titanium niobium oxide TiNbO₄ [Cmmm, No. 65], constrained to the TiVO₄ lattice
functional: optB88-vdW
calculated band gap: 0.0 eV

Se5 Te1 [C2, No. 5]
functional: PBE+D3(BJ)
remark: doubtful: the gap is so narrow that the bands may be inverted
hole effective mass (harmonic mean over directions): 0.172 m_e

Ti2ReMoS8 [P3m1], +4.5% shear strain between [11-20] and [1-100]
functional: PBE+D3(BJ)
largest local spin magnetic moment μ_spin: 0.234 μ_B
E(ε) − E(0): 4.976 meV per atom
shearing stress: 2.027 GPa

N4 O4 Ta3 V1 [Cm, No. 8], under uniaxial strain of +3% in the [010] direction
functional: RPBE
V/N: 14 Å³/atom

zirconium vanadium oxide ZrVO₄ [Pmc2₁, No. 26]
functional: PBEsol
mass per unit volume: 3.275 g/cm3
average nearest-neighbor distance ⟨d_NN⟩: 1.866 Å
a-axis lattice constant: 3.845 Å
lattice constant b: 9.224 Å
c lattice constant: 5.895 Å
⟨d⟩ from the Zr site to its 5 NNs: 2.021 Å

lanthanum scandium titanium oxide La₂ScTiO₆ [Fm3̄m, No. 225]
functional: PBEsol
V/N: 12 Å³/atom

Bi3 Ge1 Sb1 Te7 [P3m1, No. 156], +1.5% (0001) biaxial strain
functional: rev-vdW-DF2
V/N: 33 Å³/atom

Cu2ZnSnO4 [P-3m1], at 2 GPa
functional: LDA
net spin moment: 0.1 μB per atom

K2 Nb1 O6 Sb1 [Pmm2, No. 25], -3% (100) biaxial strain
functional: PBEsol
V/N: 12 Å³/atom

MgCdZn2S4 [P3m1]
functional: PBE+D3(BJ)+U
electron effective mass m*: 0.20 m_e

β-Si₃N₄, uniaxial strain ∥ [11̄00]: +3.6%, transverse dimensions constant
functional: r2SCAN
hole effective mass (harmonic mean over directions): 1.091 m_e
E(ε) − E(0): 17.96 meV per atom
uniaxial normal stress (compression negative): 15.35 GPa

intermetallic CoRuNi [P3m1, No. 156]
functional: PBEsol
E_form: 0.2 eV atom⁻¹

Ge1 O6 Si2 [C222, No. 21], -2% (001) biaxial strain
functional: rigid-ion Morse (force field)
E(ε) − E(0): 4.959 meV per atom
average in-plane stress (σ_xx + σ_yy)/2 (tensile > 0): -2.687 GPa

Co3NiSi4 [P21], +1.5% biaxial strain in the (100) plane
functional: PET-OMat-S (machine-learned potential)
E(ε) − E(0): 5.326 meV per atom
average in-plane stress (σ_xx + σ_yy)/2 (tensile > 0): 5.069 GPa

NbMoCN [P3m1], P3m1 order with 62% unlike pairs
functional: PBE
mass per unit volume: 8.478 g/cm3
average nearest-neighbor distance ⟨d_NN⟩: 2.175 Å
a-axis lattice constant: 5.933 Å
c lattice constant: 5.522 Å

ordered Sn₀.₂₅Si₀.₇₅ [R3m, No. 160]
functional: PW91
V/N: 24 Å³/atom

BaCl2 [Pnma], -2.25% biaxial strain in the (100) plane, other dimensions held
functional: PBEsol
remark: doubtful
hole effective mass (harmonic mean over directions): 1.211 m_e

C2 Ge3 [Cm, No. 8]
functional: PBE
near-Fermi-level density of states (DOS, window half-width ≈ 0.2 eV): 0.233 states/eV per atom

lithium manganese oxide Li₂MnO₂ [Immm, No. 71]
functional: PBEsol
remark: not the ground state
near-Fermi-level density of states (DOS, window half-width ≈ 0.2 eV): 0.246 states/eV per atom
near-E_F spin polarization: -99.87 %
Hill-averaged shear modulus G_H: 56.95 GPa
Young's modulus (Voigt–Reuss–Hill average): 143.0 GPa
largest local spin magnetic moment μ_spin: 2.485 μ_B
isotropic Poisson ratio (VRH): 0.256

intermetallic Co₂PdPtCu₄ [P4mm, No. 99]
functional: SevenNet-0 (machine-learned potential)
elastic tensor component C44: 59.33 GPa
isotropic Poisson ratio (VRH): 0.364
v_L (polycrystal): 4.361 km/s
v_t (polycrystal): 2.019 km/s
Debye temperature Θ_D from the average sound velocity: 291.1 K

La2O2Te [I4/mmm]
functional: r2SCAN
V/N: 22 Å³/atom
observed: volume = 22.13 Å³/atom (diffraction)

body-centered cubic Au
functional: SCAN
remark: doubtful
near-Fermi-level density of states (DOS, window half-width ≈ 0.2 eV): 0.272 states/eV per atom

zincblende GaN, under uniaxial strain of +2.4% in the [001] direction
functional: LDA
V/N: 11 Å³/atom
observed: unstrained GaN (P63mc): volume = 11.52 Å³/atom (diffraction)

lead hafnium titanium oxide Pb₂HfTiO₆ [P4mm, No. 99], at 10 GPa
functional: PBE
volume strain ε_V: -7.148 %

NaCu4Sb2 [R-3m]
functional: PBEsol
near-Fermi-level density of states (DOS, window half-width ≈ 0.2 eV): 0.257 states/eV per atom

Au1 P2 Sb1 Se6 [C2, No. 5], constrained to the AgP₂SbSe₆ lattice
functional: r2SCAN+rVV10
electron effective mass m*: 0.78 m_e

copper tin aluminum sulfide CuSnAl₂S₅ [P3m1, No. 156], at 8 GPa
functional: rev-vdW-DF2
volume strain ε_V: -10.18 %

intermetallic MoPt [P6̄m2, No. 187], -2% (0001) biaxial strain
functional: PBEsol
out-of-plane strain ε_⊥ for the (0001) orientation: 1.496 %

ordered GaSe₀.₅S₀.₅ [R3m, No. 160]
functional: HSE06@PBE
calculated band gap: 2.1 eV

intermetallic Ag₂Cu₂Al₃ [I4mm, No. 107], -0.5% (001) biaxial strain
functional: r2SCAN
a-axis lattice constant: 3.160 Å
c lattice constant: 20.33 Å
mass per unit volume: 6.933 g/cm3
average nearest-neighbor distance ⟨d_NN⟩: 2.588 Å
minimum distance from Cu to its nearest neighbors: 2.503 Å
maximum first-shell bond length around copper: 2.811 Å

ordered W₀.₅Mo₀.₅Te₂ [P6̄m2, No. 187]
functional: r2SCAN+rVV10
E_form: -0.2 eV atom⁻¹

cubic Heusler Mn₃Ga, treated as non-magnetic
functional: PBEsol
V/N: 11 Å³/atom